[r²SCAN] LaCuGa3 (space group Fmm2): volume per atom = 19.1 Å³/atom; vs expt.: LaCuGa3 (I4mm): volume 19.17 Å³/atom (293 K, diffraction)
[HSE06] Ca3PClBr2 (space group P4/mmm): bulk modulus B = 40 GPa
[rMS-RPBEl] scheelite-type YVO4 (space group I4_1/a): theoretical max. energy gap near E_F = 3.201 eV, theoretical E_LUMO − E_HOMO = 3.201 eV; vs expt.: YVO4 (I41/amd): band gap 3.5 eV (host of activated phosphor)
[vdW-DF2] Ru-Ir-Cu-Al compound RuIrCuAl (space group P4mm), Ag substituting for Cu, 1 out of 8: DOS within ~0.4 eV of E_F = 0.744 states/eV per atom
[EAM (force field)] Co-Pt compound CoPt5 (space group P4/mmm), (101) slab, d_slab = 10.6 Å: surface energy σ = 2.56 J/m^2
[WC] Ti3FeN (titanium iron nitride) (space group Cmcm), P substituting for N, 1 out of 6: DOS within ~0.4 eV of E_F = 0.734 states/eV per atom
[r2SCAN+rVV10] 1T-HfTe2 (space group P-3m1), Mg substituting for Hf, 25% Mg: lattice parameter along the a axis = 3.991 Å, cell length c = 6.614 Å, average nearest-neighbor distance at the 6-coordinate dopant site = 2.922 Å, volume change per atom = -1.303 %
[r2SCAN50] CsKNiCl5 (cesium potassium nickel chloride) (space group Imm2): net magnetic moment μ = 0.12 μ_B/atom
[PBEsol] Nb-Cu compound NbCu2, film, in (110) orientation,, ≈10-Å-thick layer, film plane {100} in the underlying cubic frame: electron work function = 4.34 eV
[SCAN+rVV10] (110)-oriented Pb2HgO2Cl2 surface (space group C2/m), d_slab = 11.0 Å: EA = 3.72 eV
[r²SCAN] SnPbSeTe (space group I-4m2): formation energy per atom = -0.44 eV/atom
[HISS] Cd3Zn2Se5 (cadmium zinc selenide) (space group Cm): volume per atom = 26.0 Å³/atom